{"formula": "Rb6FeSb3", "sg": "P21/m, #11", "xc": "PBE", "largest on-site spin moment [μB]": 2.760}
{"formula": "MnS", "sg": "R-3m, #166", "experiment": "MnS (Fm-3m): ordered moment 4.54 μB (powder, for Mn, 4.2 K, neutron diffraction)", "xc": "WC+U", "largest on-site spin moment [μB]": 4.427}